Simulation summary

Formula & Space group & Case & Functional & Remark & Result & experiment \\
\hline
Si$_{3}$C$_{5}$ & #215 & ε$_{biax}$ = -2.25% in the (001) plane, all other strains zero & GGA-PBE & - & mean distance to the nearest neighbour 1.717 Å; shortest distance from C to its first shell of neighbours 1.638 Å; longest distance from C to its first shell of neighbours 1.852 Å & - \\
MnNiTi2O6 & R3 & - & GGA-PBE & - & lattice constant a 5.096 Å; lattice constant c 14.08 Å; density 4.804 g/cm³; mean distance to the nearest neighbour 1.924 Å; shortest distance from Ni to its first shell of neighbours 2.074 Å; longest distance from Ni to its first shell of neighbours 2.121 Å & - \\
Ba$_{2}$CdSnH$_{8}$ & #99 & biaxially strained by -2% in the (001) plane & PBE+D3(BJ) & - & strain normal to the (001) plane 2.114 % & - \\
Ba$_{3}$SnTi$_{2}$O$_{9}$ & #35 & - & SevenNet-0+D3(BJ) (machine-learned potential) & - & lowest optical phonon at the zone centre (negative if imaginary) 86.74 cm⁻¹ & - \\
MgSn2ZnO4 & P4/nmm & at 4 GPa & DFT-LDA & - & mean electron mass 0.60 m_e & - \\
AlB2N2P & Cm & - & PET-OMat-S (machine-learned potential) & - & lowest optical phonon at the zone centre (negative if imaginary) -74.90 cm⁻¹ & - \\
B$_{2}$AsSb & #115 & - & GGA-PBEsol & - & energy of formation 0.22 eV/atom & - \\
Nb$_{3}$W$_{4}$Mo & #35 & - & PET-OMat-S (machine-learned potential) & - & volume 16.9 Å³/atom & - \\
Ag$_{2}$TaNbO$_{6}$ & #8 & - & GGA-PBE & - & energy of formation -1.93 eV/atom & - \\
LaPt5 & P6/mmm & +5.4% shear strain between [1-100] and [11-20] & r²SCAN & - & mean distance to the nearest neighbour 2.738 Å; shortest distance from Pt to its first shell of neighbours 2.648 Å; longest distance from Pt to its first shell of neighbours 2.775 Å & - \\
hexagonal BN & - & [11-20]–[1-100] shear strain: +2.25% & rev-vdW-DF2 & - & computed band gap 3.48 eV & unstrained BN (hexagonal, P63/mmc): band gap = 5.97 eV (bulk) \\
cubic KBH$_{4}$ & #216 & - & GGA-PBE & without LO-TO splitting & top optical phonon 2344 cm-1 & KBH4 (Fm-3m): highest zone-centre phonon = 2312 cm⁻¹ (powder, 295 K, Raman) \\
Eu$_{2}$Os$_{3}$B$_{5}$ & #5 & - & PBE+U & - & net moment 1.40 μB/atom & - \\
YSc$_{2}$N$_{3}$ & #164 & ε_[1-100] = +0.8%, uniaxial & GGA-PBEsol & - & computed band gap 0.00 eV & - \\
Ti2ZrMoS8 & C2/m & - & GGA-PBEsol & - & energy of formation -1.19 eV/atom & - \\
ZrMoS$_{4}$ & #187 & - & PBE+D3(BJ) & doubtful & density of states within about 0.2 eV of the Fermi level 0.170 states/eV per atom & - \\
rutile ZnF2 & P42/mnm & - & GGA-PBEsol & - & volume 11.7 Å³/atom & volume = 11.56 Å³/atom (diffraction) \\
orthorhombic tridymite (SiO$_{2}$) & #20 & - & GGA-PBE & - & lattice constant a 5.028 Å; lattice constant b 8.907 Å; lattice constant c 8.402 Å; density 2.121 g/cm³; mean distance to the nearest neighbour 1.631 Å; shortest distance from O to its first shell of neighbours 1.625 Å & a = 5.034, b = 8.755, c = 8.212 Å (diffraction, on the paper's own axes), density = 2.26 g/cm³ (α-tridymite, natural mineral) \\
ferroelectric orthorhombic HfO$_{2}$ & - & biaxially strained by -2% in the (001) plane & GGA-PBE & - & mean electron mass 2.21 m_e & - \\
ordered Sc$_{0.5}$Al$_{0.5}$N & #12 & biaxially strained by +1.6% in the (010) plane & GGA-PBEsol & - & lowest optical phonon at the zone centre (negative if imaginary) 150.8 cm⁻¹; mean electronic relative permittivity 8.170 & - \\
PtPdGeSi & #11 & - & MACE-MPA-0 (machine-learned potential) & - & energy of formation -0.55 eV/atom & - \\
HfSi$_{2}$GeO$_{8}$ & #2 & - & MACE-MPA-0 (machine-learned potential) & without LO-TO splitting & top optical phonon 852 cm-1 & - \\
CoPtCu$_{2}$ & #10 & lattice parameters set to CoPtNi$_{2}$ values & GGA-PBE & - & net moment 0.43 μB/atom & - \\
Si$_{2}$CGe & #156 & biaxially strained by -3% in the (0001) plane & GGA-PBE & - & volume 14.8 Å³/atom & - \\
SnSe & - & atomically thin sheet & HSE06@PBE & - & computed smallest direct gap 1.114 eV & - \\
AlWMo & I4mm & - & PET-OMat-S (machine-learned potential) & - & elastic constant C44 83.62 GPa; Poisson's ratio (Hill average) 0.315; longitudinal speed of sound in a polycrystal 5.245 km/s; transverse speed of sound in a polycrystal 2.727 km/s; elastic Debye temperature 362.8 K & - \\
Cr & Im-3m & - & PET-OMat-S (machine-learned potential) & - & shear modulus (Hill average) 117.9 GPa; Young's modulus (Hill average) 296.6 GPa; elastic constant C11 418.7 GPa; elastic constant C12 96.43 GPa; elastic constant C44 95.51 GPa & shear modulus = 115 GPa (polycrystal, 298 K), Young's modulus = 279 GPa (293 K), C11 = 339.8 GPa (bcc, 298 K), C12 = 67.8 GPa (single crystal, 293 K), C44 = 103 GPa (bcc, single crystal, 77 K, adiabatic) \\
Hf$_{2}$WVO$_{8}$ & #65 & biaxially strained by +2% in the (100) plane & r2SCAN+rVV10 & - & net moment 0.25 μB/atom & - \\
purple plague (AuAl$_{2}$) & #225 & - & r²SCAN & - & volume 18.0 Å³/atom & volume = 18.00 Å³/atom (diffraction) \\
Ta$_{2}$V$_{3}$Cu & #194 & - & GGA-PBE & - & lattice constant a 4.945 Å; lattice constant c 8.393 Å & - \\
rock-salt NaBr & #225 & ε_[001] = +3%, uniaxial & PBEsol+D3(BJ) & - & static permittivity 6.2 & unstrained NaBr (NaCl structure, Fm-3m): static permittivity = 5.99 \\
HfSn$_{3}$S$_{2}$Se$_{6}$ & #156 & - & PET-MAD-S 1.6 (machine-learned potential) & doubtful: it includes the strain energy of another functional's geometry & energy of formation -0.72 eV/atom & - \\